Computed values

Compound & Space group & Case & Functional & Volume [Å³ per atom] & expt. \\
\hline
scheelite-type zirconium(IV) silicate & - & pressure: 5 GPa & PET-MAD-S 1.6 (machine-learned potential) & 9.6 & ZrSiO4 (I41/a) at ambient pressure: volume = 9.81 Å³/atom (diffraction) \\
Cd$_{3}$MgTe$_{4}$ & Amm2 & - & vdW-DF2 & 38.5 & - \\
Rh2CuPb & Fm-3m & - & r2SCAN-L & 15.7 & - \\
rock-salt lanthanum monoxide & Fm$\bar{3}$m & - & CHGNet 0.3.0 (machine-learned potential) & 17.4 & - \\